DFT results

Cs2O4Rb2Ru (space group C2/m) was studied in r2SCAN, where its largest site-resolved magnetic moment equals 1.00 Bohr magnetons, its μ_0M equals 0.11 T and its energy gain of the FM state over the most stable alternative spin configuration equals 0.0 meV per magnetic atom.

Within PBE, CoHMn (space group P4/mmm) is found to have a largest site-resolved magnetic moment of 2.29 Bohr magnetons, a μ_0M of 0.20 T, a magnitude of the spin polarization at the Fermi level of 19 % and an energy gain of the FM state over the most stable alternative spin configuration of -56 meV per magnetic atom.

Within r2SCAN, MnPTc (space group Pnma) is found to have a largest site-resolved magnetic moment of 3.75 Bohr magnetons, a μ_0M of 0.00 T, a magnitude of the spin polarization at the Fermi level of 0.0 % and an energy gain of the FM state over the most stable alternative spin configuration of -104.1 meV per magnetic atom.

Within r2SCAN+U, Cl13Mn4Na2Ni (space group P-1) (remark: the magnetic order is undecided) is found to have a largest site-resolved magnetic moment of 4.48 Bohr magnetons, a μ_0M of 0.41 T and an energy gain of the FM state over the most stable alternative spin configuration of -2 meV per magnetic atom.

CoIr5 (space group P4/nmm) was studied in r2SCAN, where its largest site-resolved magnetic moment equals 2.10 Bohr magnetons, its μ_0M equals 0.00 T, its magnitude of the spin polarization at the Fermi level equals 0.0 % and its energy gain of the FM state over the most stable alternative spin configuration equals -14 meV per magnetic atom.

O4VZn2 (space group Imma) was studied in PBE, where its largest site-resolved magnetic moment equals 0.71 Bohr magnetons, its μ_0M equals 0.00 T and its energy gain of the FM state over the most stable alternative spin configuration equals -26 meV per magnetic atom.

Within r2SCAN, LaNi4Rh (space group Cmmm) is found to have a largest site-resolved magnetic moment of 0.62 Bohr magnetons, a μ_0M of 0.29 T, a magnitude of the spin polarization at the Fermi level of 51 % and an energy gain of the FM state over the most stable alternative spin configuration of 7 meV per magnetic atom.

Within PBE, K2RuN2 (space group I4/mmm) is found to have a largest site-resolved magnetic moment of 0.39 Bohr magnetons, a μ_0M of 0.00 T, a magnitude of the spin polarization at the Fermi level of 0.0 % and an energy gain of the FM state over the most stable alternative spin configuration of -5 meV per magnetic atom.

Within r2SCAN, Ba2YbWO6 (space group Fm-3m) is found to have a largest site-resolved magnetic moment of 0.28 Bohr magnetons and a μ_0M of 0.00 T.

BPt5Rh2 (space group P-6m2) was studied in r2SCAN, where its largest site-resolved magnetic moment equals 0.09 Bohr magnetons, its μ_0M equals 0.05 T, its magnitude of the spin polarization at the Fermi level equals 6 % and its energy gain of the FM state over the most stable alternative spin configuration equals 0.0 meV per magnetic atom.

F5Fe2Na (space group P21/m) was studied in PBE, where its largest site-resolved magnetic moment equals 3.41 Bohr magnetons, its μ_0M equals 0.00 T and its energy gain of the FM state over the most stable alternative spin configuration equals -10 meV per magnetic atom.

Within r2SCAN+U, FeMoO7V (space group R-3) is found to have a largest site-resolved magnetic moment of 3.93 Bohr magnetons, a μ_0M of 0.00 T and an energy gain of the FM state over the most stable alternative spin configuration of -7 meV per magnetic atom. In the lab, FeMoO7V (P-1) shows an ordered moment of 4 μB (for Fe, at 4 K, by neutron diffraction).